DFT results

r2SCAN+U+rVV10 gives LiFePO4 (Cmcm) a ΔE_f of -2.34 eV atom⁻¹. When LiFePO4 (triphylite, Pnma) is measured, the formation enthalpy is -1616 kJ/mol (298 K). r2SCAN+rVV10 gives CsRbSe (R-3m) a calculated smallest valence-to-conduction band separation at the same k-point of 2.31 eV. r²SCAN gives Cr3Si11O16Se9 (P-3m1) a maximum local magnetic moment of 2.91 μB, a spontaneous magnetization of 0.00 T and a magnetic energy difference ΔE = E_other − E_FM (lowest-energy other order) of -26 meV per magnetic atom. PBE gives Ta8GeTe (P4/nmm) a volume of 19.3 Å^3/atom. DD-r2SCANH with spin-orbit coupling predicts that LuCuSe2 (P3m1) has a calculated band gap of 2.05 eV. r2SCAN+rVV10 predicts that Na2CuBe3P3 (P63mc) has a magnetic moment per atom of 0.00 μ_B/atom. r2SCAN+U gives LiAlVF6 (P42nm) a calculated density of 3.47 g/cm3 and a formation energy with respect to competing phases of 12 meV per atom. r²SCAN gives WIr2B3 (R32) a volume of 10.7 Å^3/atom. r²SCAN gives AgCr2Se3Br (Ima2) a magnetic moment per atom of 0.86 μ_B/atom. HSE06+D3 gives BiGaO3 (Pc) a magnetic moment per atom of 0.00 μ_B/atom. PBE gives GdMgPd (P-62m) a rigidity modulus of 20 GPa and a Young's modulus of 55 GPa. r²SCAN gives cubic CaSiO3 perovskite (Pm-3m) a calculated density of 4.24 g/cm3, a formation energy with respect to competing phases of 195 meV per atom and an atomisation energy per atom of 6.14 eV atom⁻¹. As measured, CaSiO3 (Pm-3m) has a density of 4.2 g/cm³ (cubic perovskite, 298 K). r²SCAN gives LaC9 (P-3m1) a calculated density of 3.88 g/cm3, an atomisation energy per atom of 7.34 eV atom⁻¹ and a density of states at the Fermi level of 0.23 per eV per atom. r2SCAN+rVV10 gives Ba2GeTcO6 (Cmmm) a calculated band gap of 0.38 eV. HSE06 gives RbCaAs (P-6m2) a calculated smallest valence-to-conduction band separation at the same k-point of 0.72 eV. r²SCAN gives YbMnS2 (R-3m) a magnetic moment per atom of 1.25 μ_B/atom. r²SCAN gives HfHg (I41/amd) a magnetic moment per atom of 0.00 μ_B/atom. PBEsol predicts that TiSb (P213) has a volume of 19.1 Å^3/atom. In the lab, TiSb (P63/mmc) shows a volume of 22.91 Å³/atom (diffraction). r²SCAN gives Li3Pt2H12 (P-4m2) a magnetic moment per atom of 0.00 μ_B/atom. r²SCAN predicts that NbMn2Co4Si (P4/mmm) has a maximum local magnetic moment of 3.37 μB, a spontaneous magnetization of 1.32 T, a spin polarization ratio at the Fermi energy (absolute value) of 86 % and a magnetic energy difference ΔE = E_other − E_FM (lowest-energy other order) of 126.8 meV per magnetic atom. r2SCAN+rVV10 gives LuSiSe3 (R-3) a calculated density of 5.68 g/cm3, a formation energy with respect to competing phases of 4 meV per atom and an atomisation energy per atom of 4.77 eV atom⁻¹. HSE06 gives elpasolite Cs2NaBiF6 a calculated smallest valence-to-conduction band separation at the same k-point of 6.68 eV. r²SCAN gives LiMo2O4 (P-1) a magnetic moment per atom of 0.00 μ_B/atom. PBE predicts that Ti3Sb (Cmcm) has a magnetic moment per atom of 0.00 μ_B/atom. PBE gives vacancy-ordered double perovskite Cs2WBr6 a volume of 37.7 Å^3/atom. As measured, it has a volume of 34.34 Å³/atom (diffraction). r²SCAN gives NaTl2Fe3O6 (P1) a ΔE_f of -1.43 eV atom⁻¹. r²SCAN predicts that Pt3Tl4Bi2 (I4/mcm) has a calculated density of 13.68 g/cm3, a formation energy with respect to competing phases of 71 meV per atom, an atomisation energy per atom of 3.43 eV atom⁻¹ and a density of states at the Fermi level of 0.33 per eV per atom. PBE predicts that ZrFeCo (Imma) has a calculated density of 8.06 g/cm3, a formation energy with respect to competing phases of 7 meV per atom, an atomisation energy per atom of 5.68 eV atom⁻¹ and a density of states at the Fermi level of 1.17 per eV per atom. HSE06 predicts that Cs16Lu5Al11O32 (P1) has a volume of 19.0 Å^3/atom. r2SCAN+rVV10 predicts that KEuPO4 (P21/m) has a volume of 15.6 Å^3/atom. Measurements on KEuPO4 (Pnma) find a volume of 14.10 Å³/atom (diffraction). PBE gives YMoB3 (Cmcm) a magnetic moment per atom of 0.00 μ_B/atom. r2SCAN+D4 gives LiGeI3 (P3m1) a volume of 34.9 Å^3/atom.